First-principles data

| Formula | Symmetry | Case | Method | Remark | Result | observed |
|---|---|---|---|---|---|---|
| Cl3I3InSb | P3, No. 143 | - | PBE+D3(BJ) | - | incompressibility 11 GPa | - |
| Al2O5Zr | Cmcm, No. 63 | - | DFT (PBEsol) | - | mean atomic volume 11.1 A^3/atom | - |
| Ag (silver) | Fm-3m, No. 225 | - | DFT (PBEsol) | - | incompressibility 120 GPa | bulk modulus = 101 GPa (fcc, 298 K) |
| Sr2ZrPbO6 | Pmm2 | at 6 GPa | DFT (PBEsol) | - | mean atomic volume 14.1 A^3/atom | - |
| Ga4GeTe7 | P-3m1, No. 164 | - | rVV10 | - | DOS near E_F (about ±0.4 eV) 0.494 states/eV per atom | - |
| HfTa2WC4 | R3m | - | rVV10 | - | computed E_g 0.00 eV | - |
| CaO6SrTiZr | F-43m, No. 216 | - | SevenNet-l3i5 (machine-learned potential) | - | E_form -3.12 eV atom⁻¹ | - |
| ordered Sn0.5Si0.5C | P6_3mc, No. 186 | -2.4% biaxial strain in the (0001) plane | DFT (PBE) | - | lowest optical-branch frequency at the BZ center (negative for an imaginary mode) 81.65 cm^-1 | - |
| S2SeSn4Te | Pm, No. 6 | -2.4% biaxial strain in the (001) plane | optB88-vdW | - | electron band mass 0.30 m₀ | - |
| 4H-silicon | P6_3/mmc, No. 194 | - | DFT (PBEsol) | - | mean atomic volume 20.3 A^3/atom | Si (Fd-3m): volume = 20.02 Å³/atom (298 K, diffraction) |
| ordered Mg0.75Hg0.25 | Pm-3m, No. 221 | on the lattice of Mg3In | PET-OMat-S (machine-learned potential) | - | incompressibility 29 GPa | - |
| W2TiVO8 | Immm | - | LDA+U | not the ground state | DOS near E_F (about ±0.4 eV) 0.260 states/eV per atom; near-E_F spin polarization 2.34 %; largest atomic spin magnetic moment 1.925 μB | - |
| AgF2 (silver(II) fluoride) | - | two-dimensional structure | rVV10 | - | work function Φ 7.08 eV | - |
| Sr2HfNbO6 | P4/mmm | +2.25% uniaxial strain along [001] | DFT (PBE) | - | unit-cell edge length a 5.775 Å; c lattice constant 4.192 Å; D_calc 6.444 g cm⁻³; ⟨d_NN⟩ 2.213 Å; shortest Sr nearest-neighbour distance 2.888 Å; d_max from Sr to its first coordination shell 2.926 Å | - |
| CoCu2Al3 | Fmm2 | at 2.5 GPa | CHGNet 0.3.0 (machine-learned potential) | doubtful: it relaxed to a cell whose proportions differ from the given one's by over 8% | mean atomic volume 13.4 A^3/atom | - |
| rutile-type PdF2 | P42/mnm | - | CHGNet 0.3.0 (machine-learned potential) | doubtful: the cell is unstable against strain in DFT | elastic stiffness coefficient c11 83.04 GPa; elastic stiffness coefficient c12 66.54 GPa; elastic stiffness coefficient c13 93.77 GPa; elastic stiffness coefficient c33 194.9 GPa; elastic stiffness coefficient c44 -0.15 GPa | - |
| Sb2S3 | C2/m | -3% biaxial strain in the (001) plane | r2SCAN+D3(BJ) | - | mean atomic volume 25.1 A^3/atom | unstrained Sb2S3 (Pnma): volume = 24.30 Å³/atom (diffraction) |
| Co5Pd2Pt | P3m1, No. 156 | - | EAM (force field) | - | lowest optical-branch frequency at the BZ center (negative for an imaginary mode) 40.26 cm^-1 | - |
| Mn3Sn | P6_3/mmc, No. 194 | no spin | PW91 | doubtful: it includes the strain energy of another functional's geometry | total energy relative to the ferromagnetically initialized calculation 266.1 meV per Mn atom | - |
| 6H-silicon carbide | P6_3mc, No. 186 | started as P63mc (form 1) | rev-vdW-DF2 | - | D_calc 3.187 g cm⁻³; ⟨d_NN⟩ 1.892 Å; unit-cell edge length a 3.090 Å; c lattice constant 15.16 Å; shortest interatomic distance involving Si 1.891 Å | density = 3.22 g/cm³ (6H, ceramic, commercial pressure-densified, proprietary additives), a = 3.082, c = 15.112 Å (α) |
| rocksalt vanadium monoxide | Fm-3m, No. 225 | +3% biaxial strain in the (110) plane | PBEsol+U | - | magnetic moment per atom 0.00 μB/atom | - |
| Ga5N6Sc | P3m1, No. 156 | - | DFT (PBE) | - | incompressibility 163 GPa | - |
| fluorite-type CoSi2 | Fm-3m | -1.5% biaxial strain in the (111) plane | DFT (PBEsol) | - | lowest optical-branch frequency at the BZ center (negative for an imaginary mode) 345.3 cm^-1 | - |
| Co2Mn3Ni | P4/mmm, No. 123 | - | SevenNet-l3i5 (machine-learned potential) | - | modulus of rigidity (Hill average) 81.25 GPa; polycrystalline Young's modulus (Hill) 181.4 GPa; elastic stiffness coefficient c11 142.5 GPa; elastic stiffness coefficient c12 50.31 GPa; elastic stiffness coefficient c13 48.87 GPa; elastic stiffness coefficient c33 129.1 GPa | - |
| AgNi2Sn | Fm-3m, No. 225 | - | DFT (PBE) | - | DOS near E_F (about ±0.2 eV) 0.584 states/eV per atom; ⟨v_F⟩ 6.029 10⁵ m/s; modulus of rigidity (Hill average) 30.95 GPa; polycrystalline Young's modulus (Hill) 86.22 GPa; elastic stiffness coefficient c11 144.5 GPa; elastic stiffness coefficient c12 128.8 GPa | - |
| Cd6SSe5 | Cm, No. 8 | - | revTPSS | doubtful: it includes the strain energy of another functional's geometry | E_form -0.55 eV atom⁻¹ | - |
| K2AgGaF6 | Fm-3m | - | PET-OMat-S+D3(BJ) (machine-learned potential) | without LO-TO splitting | highest Γ-point phonon frequency 526 cm^-1 | - |
| Al3P2As | P3m1 | +2.25% shear strain between [11-20] and [1-100] | PET-OMat-S (machine-learned potential) | - | energy relative to the unstrained structure 1.727 meV atom⁻¹; tangential stress 1.098 GPa | - |
| O6TiZn2Zr | R3, No. 146 | - | DFT-LDA | - | hole effective mass m_h* harmonically averaged over directions 1.541 m₀ | - |
| C3Ge3PbSi5 | P3m1, No. 156 | +2.25% uniaxial strain along [1-100] | DFT (PBE) | - | DOS near E_F (about ±0.4 eV) 0.099 states/eV per atom | - |
| V6BiSb | P-6m2 | +2% biaxial strain in the (11-20) plane | DFT (PBEsol) | - | DOS near E_F (about ±0.2 eV) 0.826 states/eV per atom | - |
| GeO8Si2Sn | Pm, No. 6 | -2.25% biaxial strain in the (100) plane | mBJ | - | computed minimum direct energy gap 4.442 eV | - |